{"formula": "ClLuO₄Sb₂", "sg": "P4/mmm, No. 123", "case": "(100) in-plane biaxial strain of +1.6%", "xc": "r2SCAN+D3(BJ)", "lowest Γ-point phonon frequency excluding acoustic modes (imaginary reported as negative) [cm^-1]": 68.08, "average high-frequency dielectric constant": 5.478, "directionally averaged long-wavelength refractive index": 2.341}
{"formula": "antifluorite Mg₂Si", "case": "-3.6% strain applied along the [001] axis", "xc": "HSE06", "mean atomic volume [Å3/atom]": 20.6, "expt.": "unstrained Mg2Si (Fm-3m): volume = 21.34 Å³/atom (diffraction)"}
{"formula": "CuHf₄Zn", "sg": "P4/mmm, No. 123", "xc": "MACE-MPA-0 (machine-learned potential)", "stiffness matrix element C44 [GPa]": 86.73, "polycrystalline Poisson's ratio ν (Hill average)": 0.296, "longitudinal acoustic velocity (polycrystalline average) [km s⁻¹]": 3.966, "S-wave velocity of the polycrystalline material [km s⁻¹]": 2.136, "Debye temperature from elastic constants [K]": 264.8}
{"formula": "CoIrNb", "sg": "P6₃/mmc, No. 194", "case": "under an applied pressure of 8 GPa", "xc": "PBEsol", "remark": "without LO-TO splitting", "ω_max(Γ) [cm^-1]": 270}
{"formula": "AsF₆Li", "sg": "Fm-3m, No. 225", "case": "in the unit cell of LiPF₆", "xc": "r2SCAN", "remark": "without LO-TO splitting", "ω_max(Γ) [cm^-1]": 753, "expt.": "unstrained AsF6Li (R-3): highest zone-centre phonon = 712 cm⁻¹ (powder, infrared absorption)"}
{"formula": "Al₂B₂GaP₅", "sg": "Imm2, No. 44", "xc": "PBEsol", "computed lowest direct bandgap [eV]": 0.248}
{"formula": "YAl2CNO", "sg": "R-3m", "case": "on the lattice of ScAl2CNO", "xc": "HISS", "computed lowest direct bandgap [eV]": 2.146}
{"formula": "C₃GaGe₃N", "sg": "Pm, No. 6", "xc": "B3PW91", "computed electronic band gap [eV]": 3.33}
{"formula": "GaInP₂", "sg": "P3m1, No. 156", "case": "under an applied pressure of 1 GPa", "xc": "PBEsol on HSE06 bands + SOC", "isotropic average of the electron mobility at room temperature [cm2/V·s]": 2159, "μ_n (⊥ c, T = 300 K) [cm2/V·s]": 2400, "electron mobility (∥ c, 300 K) [cm2/V·s]": 1675, "directionally averaged hole mobility at room temperature [cm2/V·s]": 184.6, "hole mobility perpendicular to the c axis at room temperature [cm2/V·s]": 218.5, "c-axis μ_p at room temperature [cm2/V·s]": 116.7, "expt.": "Ga0.5In0.5P (alloy, F-43m): electron mobility = 3000 cm²/(V s) (2e+15 carriers per cm³, 300 K, undoped, n-type), electron mobility = 3000 cm²/(V s) (2e+15 carriers per cm³, 300 K, n-type, undoped), hole mobility = 40 cm²/(V s) (1e+18 carriers per cm³, 300 K, p-type, Zn-doped)"}
{"formula": "In₂NbRh₃", "sg": "P4/mmm, No. 123", "xc": "HSE06", "B_0 [GPa]": 189}
{"formula": "O₄SiSn", "sg": "I-4, No. 82", "case": "under an applied pressure of 5 GPa", "xc": "GLLB-SC", "computed electronic band gap [eV]": 5.78}
{"formula": "AlLaPt₂", "sg": "R-3m, No. 166", "xc": "r2SCAN", "mean atomic volume [Å3/atom]": 20.9}
{"formula": "InSb", "xc": "LDA", "mean atomic volume [Å3/atom]": 33.7, "expt.": "volume = 33.85 Å³/atom (diffraction)"}
{"formula": "Cs₂O₄PTl", "sg": "Imm2, No. 44", "xc": "mTASK", "average electron effective mass [m₀]": 1.02}
{"formula": "Sn₂ZnZr", "sg": "P4/mmm, No. 123", "xc": "r2SCAN+SOC", "formation energy [eV per atom]": -0.15}
{"formula": "CuMoRuW", "sg": "Pmm2, No. 25", "xc": "HSE06", "electronic density of states near the Fermi level (within about 0.2 eV) [states/eV per atom]": 0.551, "⟨v_F⟩ [10⁵ m/s]": 5.140, "Voigt–Reuss–Hill shear modulus [GPa]": 80.80, "E_Hill [GPa]": 221.1, "polycrystalline Poisson's ratio ν (Hill average)": 0.368, "longitudinal acoustic velocity (polycrystalline average) [km s⁻¹]": 5.431}
{"formula": "GaInO₄Zn", "sg": "R3m, No. 160", "case": "+2% [0001] uniaxial strain, lateral dimensions fixed", "xc": "r2SCAN+D4", "strain energy per atom [meV atom⁻¹]": 3.909, "axial stress under uniaxial loading (tensile positive) [GPa]": 5.339}
{"formula": "AlFeMnPt", "sg": "F-43m, No. 216", "xc": "MACE-MPA-0 (machine-learned potential)", "B_0 [GPa]": 182}
{"formula": "Zn5S2Se3", "sg": "R-3m", "xc": "r2SCAN", "formation energy [eV per atom]": -0.58}
{"formula": "AlGaNP", "sg": "Cc, No. 9", "xc": "mBJ", "average electron effective mass [m₀]": 0.39}
{"formula": "In6GaAlAs8", "sg": "R3m", "xc": "PBEsol", "formation energy [eV per atom]": -0.22}
{"formula": "B₂F₁₀Li₃Na", "sg": "C2/m, No. 12", "case": "(001) in-plane biaxial strain of -0.5%", "xc": "HSE06", "lowest Γ-point phonon frequency excluding acoustic modes (imaginary reported as negative) [cm^-1]": -100.5}
{"formula": "Ti3Te2", "sg": "I4/mmm", "case": "on the lattice of Hf3Te2", "xc": "r2SCAN+D3(BJ)", "remark": "without LO-TO splitting", "ω_max(Γ) [cm^-1]": 302}
{"formula": "Y4GeO8", "sg": "C2/m", "xc": "LDA", "remark": "doubtful", "directionally averaged hole effective mass (harmonic mean) [m₀]": 8.961}